First-principles data

At the DFT-r2SCAN level, hexagonal BaRh2Sn(10-10) surface (space group P63/mmc) (7.9 Å film) shows a work function of 3.05 eV.
At the DFT-HSE06 level, tetragonal AlMgRh2(110) surface (space group P4/mmm) (8.5 Å film) (remark: doubtful: it includes the strain energy of another functional's geometry) shows a surface energy of 2.04 J/m².
Experimentally, undoped As2Cd (I4122) has a band gap of 0.99 eV (300 K, optical absorption). At the MS-PBEl level, Mg on the Cd site in tetragonal As2Cd (space group I4122) (1 in 8) shows a calculated widest gap near the Fermi level of 0.588 eV and a calculated gap between filled and empty levels of 0.588 eV.
At the DFT-r2SCAN level, a neutral S monovacancy (4-fold site) in rhombohedral S8Zr5 (space group R-3m) (26-atom cell) shows a mean outward shift of the defect site's first shell of neighbours of 0.017 Å and a largest shift of a host atom of 0.084 Å.
According to DFT-r2SCAN, orthorhombic IrRhTi2(001) surface (space group Cmcm) (8.5 Å film) has a density of states within about 0.2 eV of the Fermi level of 0.799 states/eV per atom.
According to DFT-PBEsol, orthorhombic FeV11(001) surface (space group Immm) (6.2 Å film) has a calculated band gap of 0.00 eV.
According to mBEEF, tetragonal GeO4V(110) surface (space group I41md) (6.6 Å film) has a calculated band gap of 0.69 eV.
According to DFT-r2SCAN, hexagonal AlMg3Pt2Y3(10-10) surface (space group P-62m) (19.3 Å film) has a mean distance to the nearest neighbour of 2.818 Å, a distance between the film's outermost nuclei of 18.07 Å and a shortest distance between two atoms of 2.659 Å.
According to DFT-PBEsol, a (100) film of TaIr2Ga (about 8 Å thick ({110} on the underlying tetragonal axes), with Si for the outermost Ga) has a mean distance to the nearest neighbour of 2.664 Å, a height between the outermost atoms of 6.088 Å and a distance from a replaced site to the nearest atom of the rest of the film of 2.716 Å.
According to DFT-r2SCAN, a (110)-oriented slab of Sn (about 8 Å thick) has a work function of 4.18 eV.
According to DFT-HSE06, Gd2Mo3O12 (space group P-421m) (remark: doubtful: it includes the strain energy of another functional's geometry) has a formation energy of -2.54 eV per atom.
According to r²SCAN+D3(BJ)+SOC, tetragonal Ge2NbRu3(110) surface (space group P4/mmm) (4.2 Å film) has a work function of 4.61 eV.
According to DFT-PBEsol, a neutral In-on-Gd antisite (site 1 of 2) in orthorhombic Gd3InO6 (space group Cmc21) (40-atom cell) has a net spin moment of the cell of 77 μB and a largest spin moment on one atom of 6.866 μB.
According to DFT-PBEsol, Ge on the vanadium site in monoclinic Co2MgO8V2 (space group C2/m) (1 in 4) has a density of states within about 0.4 eV of the Fermi level of 0.497 states/eV per atom, a spin polarisation near the Fermi level of -72.44 %, a net spin moment of the cell of 12.99 μB and a largest spin moment on one atom of 2.631 μB.
At the BEEF-vdW level, the (010) surface of Zr6FeCo5 (space group Cmmm) (13.3 Å film) (remark: doubtful: it includes the strain energy of another functional's geometry) shows a surface energy of 1.77 J/m².
At the DFT-r2SCAN level, the (110) surface of CrAu8 (space group I4/mmm) (12.2 Å film) shows a mean distance to the nearest neighbour of 2.845 Å, a distance between the film's outermost nuclei of 10.25 Å and a shortest distance between two atoms of 2.816 Å.
According to DFT-PBEsol, monoclinic Pb4Se4SnTe(010) surface (space group Cm) (8.7 Å film) has a surface energy of 0.35 J/m².
At the DFT-r2SCAN level, Ru on the Cd site in orthorhombic Cd2O4Sn (space group Pbam) (1 in 8) (remark: doubtful) shows a net spin moment of the cell of 0.500 μB and a largest spin moment on one atom of 0.352 μB.
According to DFT-r2SCAN, tetragonal Al3Co4Fe (space group P4/mmm) has a density of states within about 0.2 eV of the Fermi level of 0.246 states/eV per atom, a spin polarisation near the Fermi level of 42.43 %, a shear modulus (Hill average) of 128.8 GPa, a Young's modulus (Hill average) of 315.5 GPa, an elastic constant C11 of 331.6 GPa and an elastic constant C12 of 116.2 GPa.
According to DFT (LDA), a neutral Ag monovacancy (site 4 of 4) in trigonal Ag4CuIn (space group P3m1) (24-atom cell) has a density of states within about 0.4 eV of the Fermi level of 0.288 states/eV per atom.
At the DFT-r2SCAN level, K3TcC4N4O2 (space group P-1) shows a lattice constant a of 6.291 Å, a lattice constant b of 6.973 Å and a lattice constant c of 7.451 Å.
At the PET-OMat-S (machine-learned potential) level, tetragonal O4SnV (space group I41md) shows a bulk modulus of 196 GPa.
At the GAM level, a neutral S vacancy (site 1 of 4) in Cd5ZnS6 (space group R3) (24-atom cell, from the pure elements) (remark: doubtful: it includes the strain energy of another functional's geometry) shows a formation energy of 1.74 eV.
According to DFT-r2SCAN, a neutral Pd vacancy in La4RhPd (space group P4/mcc) (24-atom cell) has a mean outward shift of the defect site's first shell of neighbours of 0.009 Å and a largest shift of a host atom of 0.113 Å.
At the DFT-r2SCAN level, rhombohedral Hg2MgS4Zn (space group R3m) shows a formation energy of -0.75 eV per atom.
According to DFT-r2SCAN, Zr4C2N (space group Cmmm) has a density of states within about 0.4 eV of the Fermi level of 0.313 states/eV per atom and an energy of mixing from Zr4N3 and Zr4C3 in the Cmmm structure of -14.51 meV/atom.
According to DFT-HSE06, orthorhombic Cd3Mg2Se2Te3(010) surface (space group Imm2) (8.9 Å film) has an electron affinity of 3.72 eV.
According to PET-OMat-S (machine-learned potential), tetragonal CaO8V2Zr (space group I-4m2) has a volume of 13.1 Å³ per atom.
According to GAM, tetragonal As2IrLaPd (space group P4/nmm) has a density of states within about 0.4 eV of the Fermi level of 0.492 states/eV per atom.
At the DFT-PBEsol level, a neutral U monovacancy (site 1 of 2) in rhombohedral Ca3O6U (space group R-3) (40-atom cell) shows a mean outward shift of the defect site's first shell of neighbours of -0.232 Å and a largest shift of a host atom of 0.624 Å.
According to DFT-HSE06, orthorhombic CoHfSi3 (space group Cmmm) has a density of states within about 0.2 eV of the Fermi level of 0.206 states/eV per atom.
At the r²SCAN+D3(BJ) level, monoclinic HfS6TiZr (space group Cm) shows a formation energy of -1.77 eV per atom.